{"formula": "ZrTeSe₂S₂", "sg": "No. 2", "xc": "HSE06+D3(BJ)", "theoretical smallest direct gap [eV]": 1.140}
{"formula": "B₅N₄P", "sg": "No. 44", "xc": "optB88-vdW", "theoretical smallest direct gap [eV]": 0.813}
{"formula": "ordered In₀.₂₅Ga₀.₅Al₀.₂₅As", "sg": "No. 25", "xc": "r2SCAN+SOC", "theoretical smallest direct gap [eV]": 0.860}
{"formula": "CsBeAs", "sg": "C2/m", "xc": "hybrid DFT (HSE06)", "theoretical smallest direct gap [eV]": 2.369}
{"formula": "kesterite Cu2ZnSnSe4", "sg": "I-4", "case": "-2% uniaxial strain along [001]", "xc": "HLE16", "theoretical smallest direct gap [eV]": 0.565, "experiment": "unstrained Cu2ZnSnSe4 (I-4): band gap = 1.0 eV"}
{"formula": "SbN2F5", "sg": "Immm", "xc": "HSE06+D3(BJ)", "theoretical smallest direct gap [eV]": 6.848, "shear modulus (Hill average) [GPa]": 7.91, "Young's modulus (Hill average) [GPa]": 19.94, "Poisson's ratio (Hill average)": 0.261}
{"formula": "ordered CdSi₀.₅Ge₀.₅P₀.₅As₁.₅", "sg": "No. 1", "xc": "PBE0", "theoretical smallest direct gap [eV]": 1.852}
{"formula": "Li₂LaYTe₄", "sg": "No. 10", "xc": "r2SCAN+D3(BJ)", "theoretical smallest direct gap [eV]": 1.424}